Simulation summary

At the non-SCC DFTB (tight binding) level, orthorhombic tridymite (silica) (C222₁, No. 20) (uniaxial strain ε = +1% along [010]) shows a strain-induced change in total energy of 0.334 meV atom⁻¹ and a uniaxial stress (+ tensile, − compressive) of 0.792 GPa. According to LDA, MoWO₆ (P4cc, No. 103) has a conduction-band effective mass of 0.22 m₀. At the GW (G0W0 from PBE) level, GaLuO₃ (P3m1, No. 156) (-3.6% biaxial strain in (0001), no Poisson relaxation) (remark: doubtful) shows a computed lowest direct bandgap of 0.669 eV. At the PET-OMat-S (machine-learned potential) level, Al₁₀TaW (P312, No. 149) shows a K0 of 112 GPa. At the GFN1-xTB (tight binding) level, MoWSe₄ (P3̄m1, No. 164) (+1.5% isotropic strain within the (0001) plane) (remark: doubtful: it relaxed to a cell whose proportions differ from the given one's by over 8%) shows a strain-induced change in total energy of 4.711 meV atom⁻¹ and an average of the two in-plane principal stresses (tension taken as positive) of 2.525 GPa. According to PBEsol, baddeleyite-type hafnium oxide (+2.4% biaxial strain in (001), no Poisson relaxation) has a strain-induced change in total energy of 20.83 meV atom⁻¹ and an average of the two in-plane principal stresses (tension taken as positive) of 12.05 GPa. In experiments on ZrSiSe (P4/nmm), the volume is 18.30 Å³/atom (diffraction). At the PBEsol level, zirconium silicon selenide (P4/nmm, No. 129) shows an atomic volume of 18.0 Å³ per atom. At the PBE level, BiCuO₂ (P3m1, No. 156) (remark: doubtful) shows a hole effective mass mh* harmonically averaged over directions of 1.818 m₀.